As measured, unstrained FePt3 (Pm-3m) has a volume of 14.42 Å³/atom (diffraction). FePt3 (I4/mmm, tetragonal) ((001) plane strained biaxially by +1.5%) was studied in r2SCAN+rVV10, where its mean atomic volume equals 14.7 Å3/atom.